According to PET-MAD-S 1.6 (machine-learned potential), Sn3Ge4SeTe6 (space group Cm, No. 8) has a lowest optical-branch frequency at the BZ center (negative for an imaginary mode) of 27.63 1/cm.
According to rVV10, ordered ZrSe0.5Te1.5 (space group P3m1, No. 156) (uniaxial strain ∥ [1-100]: +2.4%, transverse dimensions constant) has a D(E) averaged from about 0.4 eV below to about 0.4 eV above EF of 0.414 states/eV per atom, an energy difference ΔE with respect to the unstrained lattice of 4.485 meV per atom and a uniaxial tensile stress (negative in compression) of 1.902 GPa.
According to PET-OMat-S (machine-learned potential), fluorite-type CoSi2 (space group Fm-3m) (at 10 GPa) has an average volume per atom of 12.3 Å³ per atom. Experimentally, CoSi2 (Fm-3m) at ambient pressure has a volume of 12.87 Å³/atom (diffraction).
According to HSE06@PBE, BaI2 (space group P-62m, No. 189) has a calculated minimum direct energy gap of 3.817 eV.
According to DFT (PBE), LaTaP2Cl2 (space group R-3m, No. 166) (under 2 GPa) has a relative volume change of -3.127 %.
At the DFT (PBE) level, ordered Cu3Sn0.5Ge0.5 (space group Pmm2, No. 25) (+0.8% uniaxial deformation along [010]) shows a largest Ge–ligand distance in the first coordination shell of 2.795 Å and an average transverse strain of -0.303 %.
At the PBE+D3(BJ) level, InTe (space group P63/mmc, No. 194) (under biaxial strain of -3.6% in the (0001) plane) shows a lowest optical-branch frequency at the BZ center (negative for an imaginary mode) of 17.80 1/cm.
According to BLYP, Au2CuSn3 (space group C2/m, No. 12) has a ΔEf of 0.01 eV/atom.
According to HSE06 hybrid DFT, zinc-blende CdS (space group F-43m) has a calculated minimum direct energy gap of 2.142 eV. Experimentally, it has a band gap of 2.42 eV (sphalerite, 298 K).
At the DFT (PBE) level, FeNiB2 (space group Pmn21, No. 31) (under biaxial strain of +2.4% in the (001) plane) (remark: doubtful) shows a D(E) averaged from about 0.2 eV below to about 0.2 eV above EF of 0.403 states/eV per atom.
According to PBE+U, Ca3InMnO6 (space group C2/c, No. 15) has a unit-cell parameter a of 8.956 Å, a lattice constant b of 9.381 Å, a unit-cell parameter c of 6.715 Å and a lattice angle β of the conventional cell of 90.80 deg.
According to PET-OMat-S (machine-learned potential), Ru5Co3Al8 (space group Pmmm, No. 47) (shear strain of +3.38% between the [010] and [001] directions) has an energy difference ΔE with respect to the unstrained lattice of 5.527 meV per atom and a shear stress component of 4.050 GPa.